Computed values

| Compound | Symmetry | System | Theory | Remark | Result | expt. |
|---|---|---|---|---|---|---|
| La₃Y₃ScSe₈ | R-3m | neutral V_Se (5-fold site), 30-atom simulation cell, with respect to the elemental phases | PET-OMat-S (machine-learned potential) | - | ΔEf 4.32 eV | - |
| Hf₁₀Ge₇ | P-31m | neutral V_Ge (12-fold site), 34-site supercell, μ_Ge at the Ge-rich limit | HSE06 | doubtful: it includes the strain energy of another functional's geometry | ΔEf 4.28 eV | - |
| BaZrPd₂Sb₂ | P-3m1 | (11-20)-oriented surface, 6.8-Å-thick slab | WC | doubtful: it includes the strain energy of another functional's geometry | surface energy γ 1.03 J/m2 | - |
| IrCuAl₂ | Fm-3m | - | r2SCAN | - | a 5.972 Å | - |
| Pt₅Ni | Cmmm | - | HSE06 | - | calculated bandgap energy 0.00 eV | - |
| ordered Sb₂S₀.₅Te₂.₅ | C2/m | - | HSE06+D3 | - | V/N 30.8 Å3/atom | - |
| Fe₂Co₃Ni₂ | - | slab cut parallel to the (100) plane, around 8 Å in thickness, indices relative to the ordered structure's axes, outermost Fe exchanged for Ru | PBEsol | - | net magnetic moment μ 1.52 Bohr magnetons per atom | - |
| TlInTiF6 | Cm | neutral F vacancy (site 3 of 4), 36-atom cell | PBEsol | - | total magnetic moment per cell 1 μB; largest atomic spin magnetic moment 0.277 μB | - |
| Nb₂Mn₃Pt | R-3m | neutral Mn_Nb, 24-atom simulation cell, with respect to the elemental phases | PET-OMat-S (machine-learned potential) | - | ΔEf 1.05 eV | - |
| D03 Fe₃Ge | - | In_Fe (next to 4 Fe and 4 Ge), In doping level: 4.17% | PBEsol | - | density of electronic states g(E) within roughly 0.4 eV on either side of the Fermi level 0.849 states/eV per atom; electron spin polarization in an energy window around EF -10.80 %; largest atomic spin magnetic moment 2.558 μB | - |
| Cs₂Fe₄Sb₃P | Amm2 | - | PBEsol | - | net magnetic moment μ 0.32 Bohr magnetons per atom | - |
| ZrTi2InB | P2/m | Hf substituting for Zr, 1 in 6 | GAM | - | density of electronic states g(E) within roughly 0.4 eV on either side of the Fermi level 0.648 states/eV per atom | - |
| LiFeSn₂O₆ | C2/c | (001)-oriented surface, 11.0-Å-thick slab | LDA+U | not the ground state; doubtful: it includes the strain energy of another functional's geometry | surface energy γ 1.42 J/m2 | - |
| Nb₂Si | I4/mcm | (101)-oriented surface, 5.9-Å-thick slab | r2SCAN | - | surface energy γ 2.49 J/m2 | - |
| diindium pentatelluride(II) | C2/c | atomically thin sheet, 1 layer thick | vdW-DF-cx | - | directionally averaged hole effective mass (harmonic mean) 0.813 m₀ | - |
| lanthanum(III) oxide (La₂O₃) | R-3c | - | AM05 | - | bulk modulus B0 107 GPa | La2O3 (P-3m1): bulk modulus = 113 GPa (powder, high-pressure equation of state) |
| Pd₈Cd₅Au₃Bi₂ | Cm | - | HISS | doubtful: it includes the strain energy of another functional's geometry | ΔE_mix vs. I4/mmm Pd₄Au₄Bi and I4/mmm Pd₄Cd₄Bi -47.36 meV/atom | - |
| Hf₄Cu₁₁Ni | Cm | - | HSE06 | - | calculated bandgap energy 0.00 eV | - |
| orthorhombic copper germanium selenide | Imm2 | Sb_Se (next to 3 Cu and 1 Ge), substituted fraction x = 1/15 | vdW-DF2 | doubtful: it includes the strain energy of another functional's geometry | ΔE_sub 0.96 eV | - |
| ordered WSe₀.₅Te₁.₅ | P-6m2 | neutral Se_W (site 3 of 3), 48-atom simulation cell, with respect to the elemental phases | r2SCAN+rVV10 | - | ΔEf 2.48 eV | - |
| Ga₇P₃As₄ | R3m | neutral V_As (site 2 of 4), 42-atom simulation cell, with respect to the elemental phases | LDA | doubtful: it includes the strain energy of another functional's geometry | ΔEf 3.33 eV | - |
| Nb₃In | Pm-3n | substitutional vanadium impurity at the In site, V doping level: 25% | rev-vdW-DF2 | - | density of electronic states g(E) within roughly 0.4 eV on either side of the Fermi level 1.084 states/eV per atom | - |
| trirutile MgBi₂O₆ | - | Sb_Bi, substituted fraction x = 1/8 | PET-MAD-S 1.6 (machine-learned potential) | - | ΔE_sub -2.39 eV | - |
| TaMo4S6Se4 | Cm | - | MVS | - | density of electronic states g(E) within roughly 0.4 eV on either side of the Fermi level 0.214 states/eV per atom | - |